SG4 run on monoclinic AlCuMgSe3 in No. 8 (remark: without LO-TO splitting) finished: top zone-centre optical mode = 379 cm-1
PBEsol run on trigonal Ga3InP3Sb in No. 156 (remark: without LO-TO splitting) finished: top zone-centre optical mode = 361 cm-1
optB88-vdW run on AgNCO in R3m (remark: without LO-TO splitting) finished: top zone-centre optical mode = 2104 cm-1
EAM (force field) run on Co2AgCu2 in R-3m (remark: without LO-TO splitting) finished: top zone-centre optical mode = 264 cm-1
PBEsol run on KAu2PSe4 in I222 (remark: without LO-TO splitting) finished: top zone-centre optical mode = 406 cm-1
PBEsol run on HfSiO4 in F-43m, -2.4% uniaxial strain along [110] (remark: without LO-TO splitting) finished: top zone-centre optical mode = 1070 cm-1; vs experiment: unstrained HfSiO4 (I41/amd): highest zone-centre phonon 1022 cm⁻¹ (powder, Raman spectroscopy)
GFN1-xTB (tight binding) run on Ga3AlAs3Sb in R3m (remark: without LO-TO splitting) finished: top zone-centre optical mode = 312 cm-1
PET-OMAD-S (machine-learned potential) run on rhombohedral SSe5Sn7Te in No. 160 (remark: without LO-TO splitting) finished: top zone-centre optical mode = 191 cm-1
SevenNet-0 (machine-learned potential) run on orthorhombic Co3Pt5 in No. 25 (remark: without LO-TO splitting) finished: top zone-centre optical mode = 232 cm-1
PET-OMat-S (machine-learned potential) run on CoNiZnO4 in Imma (remark: without LO-TO splitting) finished: top zone-centre optical mode = 640 cm-1
PET-MAD-S 1.6 (machine-learned potential) run on monoclinic C4PbSi4Sn in No. 8 (remark: without LO-TO splitting) finished: top zone-centre optical mode = 748 cm-1
MACE-MPA-0 (machine-learned potential) run on trigonal CaIO6Tl in No. 149 (remark: without LO-TO splitting) finished: top zone-centre optical mode = 621 cm-1